Calculated properties

At the HSE06 level, CaPb3Cu4As4F4 [I4mm] shows an electronic density of states near the Fermi level (within about 0.4 eV) of 0.278 states/eV per atom and a formation energy referenced to the P4/nmm phases of CaCuAsF and PbCuAsF of -2.613 meV atom⁻¹. According to PBEsol, Au6Cu3Ga2 [P-1] has an electronic density of states near the Fermi level (within about 0.4 eV) of 0.292 states/eV per atom. According to MS-B86bl, Pd3AuBi6Sb2 [R-3] has an electronic density of states near the Fermi level (within about 0.4 eV) of 0.434 states/eV per atom. According to OFR2, HfNb3WC5 (hafnium niobium tungsten carbide) [R3m] has an electronic density of states near the Fermi level (within about 0.4 eV) of 0.332 states/eV per atom. At the HSEsol level, Na substituting for Zr in ZrTiSn [P4/nmm] (1 in 8) shows an electronic density of states near the Fermi level (within about 0.4 eV) of 0.666 states/eV per atom. At the r²SCAN+SOC level, As replacing Si (As_Si) (site 4 of 5) in W4GeSi7 [P4mm] (1 in 28) shows an electronic density of states near the Fermi level (within about 0.4 eV) of 0.128 states/eV per atom. At the HSE06 level, Sc substituting for Ge in FeGe2 [I4/mcm] (1 in 16) shows an electronic density of states near the Fermi level (within about 0.4 eV) of 0.270 states/eV per atom, a DOS spin polarization near E_F of 13.55 %, a total spin moment m_s of the cell of 16.24 μ_B and a largest atomic spin magnetic moment of 2.665 μ_B. At the SG4 level, Pb replacing Sn (Pb_Sn) in Pd-Ag-Sn compound PdAgSn4 [P4/mmm] (1 in 16) (remark: doubtful) shows an electronic density of states near the Fermi level (within about 0.4 eV) of 0.476 states/eV per atom. At the r²SCAN level, the Mn-Pt-Ni compound MnPt2Ni9 [P-3m1] shows an electronic density of states near the Fermi level (within about 0.4 eV) of 0.850 states/eV per atom, a DOS spin polarization near E_F of -59.13 % and a largest atomic spin magnetic moment of 3.739 μ_B. According to r²SCAN+D3(BJ), a neutral Pt monovacancy (V_Pt) (next to 1 S and 5 Se) in TaPt2SSe5 [Cm] (36-atom cell) has an electronic density of states near the Fermi level (within about 0.4 eV) of 0.261 states/eV per atom. At the rVV10 level, Cd replacing Pt (Cd_Pt) (next to 3 Pt and 3 Te) in Pt2Te3 (platinum telluride) [R-3m] (1 in 16) shows an electronic density of states near the Fermi level (within about 0.4 eV) of 0.401 states/eV per atom. In the lab, MnCoGe (P63/mmc) shows an ordered moment of 2.4 μB (hexagonal Ni2In-type, for Mn, NMR). According to LDA, MnCoGe (manganese cobalt germanide) [P6_3/mmc] has an electronic density of states near the Fermi level (within about 0.4 eV) of 0.832 states/eV per atom, a DOS spin polarization near E_F of -15.31 % and a largest atomic spin magnetic moment of 2.122 μ_B. According to PBEsol, Ag replacing In (Ag_In) in NaCl-type InP (3.7% Ag) (remark: doubtful) has an electronic density of states near the Fermi level (within about 0.4 eV) of 0.421 states/eV per atom. According to HSE06, In replacing Ti (In_Ti) in L12 TiIr3 [Pm-3m] (1 in 8) has an electronic density of states near the Fermi level (within about 0.4 eV) of 0.567 states/eV per atom. At the PBEsol level, Y replacing Hf (Y_Hf) in HfTa3C2 (hafnium tantalum carbide) [P-3m1] (1 in 6) shows an electronic density of states near the Fermi level (within about 0.4 eV) of 0.558 states/eV per atom. At the PBEsol level, MoGeO4 [I41md] shows an electronic density of states near the Fermi level (within about 0.4 eV) of 0.342 states/eV per atom, a DOS spin polarization near E_F of 6.38 % and a largest atomic spin magnetic moment of 0.939 μ_B. At the r²SCAN+SOC level, In replacing Zn (In_Zn) (8-fold site) in Ca-Zn compound Ca3Zn4 [C2/m] (1 in 20) shows an electronic density of states near the Fermi level (within about 0.4 eV) of 0.628 states/eV per atom. According to HSE06, TaNb4CN4 [I4mm] (remark: doubtful: the average over energy may be far from the value at the Fermi level itself, and can even change the other way) has an electronic density of states near the Fermi level (within about 0.4 eV) of 0.305 states/eV per atom. According to r²SCAN+SOC, Pt replacing Au (Pt_Au) in Au-Cu-Sn compound AuCu4Sn3 [Pmm2] (1 in 4) has an electronic density of states near the Fermi level (within about 0.4 eV) of 0.396 states/eV per atom. According to vdW-DF3-opt1, HfRu2Ge (hafnium ruthenium germanide) [Fm-3m] has an electronic density of states near the Fermi level (within about 0.4 eV) of 0.197 states/eV per atom. At the r²SCAN+rVV10 level, As replacing Sn (As_Sn) in Rh-Sn compound RhSn2 [I4/mcm] (1 in 16) shows an electronic density of states near the Fermi level (within about 0.4 eV) of 0.362 states/eV per atom. According to r²SCAN+SOC, a neutral Sr monovacancy (V_Sr) (16-fold site) in Sr-Al-Sn compound Sr5Al5Sn [P-6m2] (44-atom cell) has an electronic density of states near the Fermi level (within about 0.4 eV) of 0.429 states/eV per atom. At the HSE06 level, Au2Cu8Ge (gold copper germanide) [C2/m] shows an electronic density of states near the Fermi level (within about 0.4 eV) of 0.238 states/eV per atom. According to r²SCAN, neutral vanadium on the Al site in V-W-Al compound V3W2Al [P4/mmm] (24-atom cell) has an electronic density of states near the Fermi level (within about 0.4 eV) of 0.861 states/eV per atom.